orthorhombic LiAgH2 (#31); LDA (remark: without LO-TO splitting); top zone-centre optical mode 1377 1/cm
tetragonal CuBiOTe (#129), (001) biaxial strain, ε = -0.5%; MACE-MPA-0 (machine-learned potential); strain-induced change in total energy 0.361 meV atom⁻¹; average in-plane stress (σ_xx + σ_yy)/2 (tensile > 0) -0.583 GPa
trigonal GdY2N3 (#164); PBEsol; total magnetic moment per atom 1.17 μB/atom
Si8C7Ge (Pm); PBE; minimum first-shell coordination distance d_min of Ge 2.210 Å; maximum distance from Ge to its first-shell neighbors 2.258 Å
tetragonal YPd2Si2 (#139); LDA; N(E) within ~0.2 eV of E_F 0.489 states/eV per atom
tetragonal ZnSnO2 (#107); LDA+U; CBM effective mass 0.25 m0
trigonal Mo3Ru6Co (#156), (0001) biaxial strain, ε = -2.25%; PBEsol; a 2.648 Å; c lattice constant 21.89 Å; crystal density 11.90 g cm⁻³; mean nearest-neighbour (NN) spacing 2.605 Å; minimum first-shell coordination distance d_min of Co 2.518 Å; maximum distance from Co to its first-shell neighbors 2.648 Å
trigonal TaMoSSe3 (#156), (0001) biaxial strain, ε = -1%; PBE+D3(BJ); theoretical band gap 0.00 eV
Al3P2As (P3m1); r²SCAN; stiffness matrix element C13 42.52 GPa; stiffness matrix element C33 171.1 GPa; stiffness matrix element C44 43.53 GPa; Hill-averaged Poisson ratio 0.258; Vickers hardness predicted by an empirical model 7.454 GPa; longitudinal sound speed in the polycrystalline material 7.308 km s⁻¹
LiAlTi2O6 (Pmm2); PBE; formation energy -2.73 eV atom⁻¹
trigonal GeBi3GaTe7 (#156); rev-vdW-DF2; formation energy -0.18 eV atom⁻¹
D022 TaGa3, under 6 GPa; r²SCAN; atomic volume 15.1 A^3/atom; vs lab value: TaGa3 (I4/mmm) at ambient pressure: volume = 16.05 Å³/atom (diffraction)
hexagonal CrNb3S6 (#182); BLYP; N(E) within ~0.4 eV of E_F 0.260 states/eV per atom; spin polarization near the Fermi level 41.93 %; largest on-site spin moment 2.690 Bohr magnetons
TaSi7C8 (R3m), +0.8% uniaxial strain along [0001]; PET-MAD-S 1.6 (machine-learned potential); strain-induced change in total energy 0.945 meV atom⁻¹; uniaxial stress (+ tensile, − compressive) 3.609 GPa
MgY2GeS6 (P-6m2); LDA; formation energy -1.50 eV atom⁻¹
monoclinic Pb4S2SeTe (#6), (100) biaxial strain, ε = +1.5%; PBE0@PBE; theoretical band gap 1.03 eV